Calculated properties

Task: estimate the PET-OMat-S (machine-learned potential) result for tetragonal Al1 Ni1 Ru1 Ti1 in P4mm (remark: without LO-TO splitting).
Answer: highest optical phonon frequency at Γ 389 cm⁻¹

Task: estimate the PBEsol result for rhombohedral Mg1 O2 Zn1 in R-3m (+2.4% biaxial strain parallel to (0001)) (remark: without LO-TO splitting).
Answer: highest optical phonon frequency at Γ 513 cm⁻¹

Q: What does PBEsol give for cubic C4 Ge3 Si1 in P-43m (-1% strain applied along the [001] axis) (remark: without LO-TO splitting)?
A: The highest optical phonon frequency at Γ is 783 cm⁻¹.

Task: estimate the PBE+D3(BJ) result for orthorhombic S1 Se3 W2 in Pmn2_1 (-0.75% biaxial strain parallel to (001)) (remark: without LO-TO splitting).
Answer: highest optical phonon frequency at Γ 395 cm⁻¹

Q: What does PBE give for CoNiAs2 in P-3m1 (-1.6% uniaxial strain along [11-20]) (remark: without LO-TO splitting)?
A: The highest optical phonon frequency at Γ is 283 cm⁻¹.

When unstrained CdO (rocksalt, Fm-3m) is measured, the highest zone-centre phonon is 262 cm⁻¹ (infrared measurements).
Task: estimate the LDA result for CdO in F-43m (+1% biaxial strain in the (110) plane) (remark: without LO-TO splitting).
Answer: highest optical phonon frequency at Γ 354 cm⁻¹

Q: What does MACE-MPA-0 (machine-learned potential) give for tetragonal F7 K2 Mn2 Rb1 in I4/mmm (+1% biaxial strain parallel to (001)) (remark: not the ground state; without LO-TO splitting)?
A: The highest optical phonon frequency at Γ is 370 cm⁻¹.

Task: estimate the PBEsol result for SnSiO4 in Cmmm (+0.75% biaxial strain in the (010) plane) (remark: without LO-TO splitting).
Answer: highest optical phonon frequency at Γ 812 cm⁻¹